Calculated properties

- La1 Sc1 Si1 (I4/mmm): DFT-PBE a-axis length 4.342 Å, unit-cell parameter c 16.11 Å, density 4.635 g/cm^3, average nearest-neighbor distance ⟨d$_{NN}$⟩ 2.995 Å, closest atom–atom distance 2.887 Å; vs experiment: c = 16.051 Å (300 K, neutron powder diffraction)
- corundum-type In$_{2}$O$_{3}$ (R-3c), Ge atom occupying an In lattice site, 1 in 12: DFT-PBE a-axis length 5.551 Å, unit-cell parameter c 14.71 Å, ⟨d$_{NN}$⟩ (dopant site, 6-fold coordination) 2.003 Å, per-atom volume change ΔV/V$_{0}$ -1.173 %
- Ir3 Rh1 (I4/mmm): DFT-PBE mean density of states in a window of roughly ±0.2 eV centred on E$_{F}$ 1.000 states/eV per atom, mean Fermi velocity ⟨v$_{F}$⟩ 5.593 10⁵ m/s
- tetragonal YOCl (P4/nmm), neutral missing Cl atom, 24-atom cell: DFT-PBEsol (remark: doubtful) net spin magnetization integrated over the cell 1 μ_B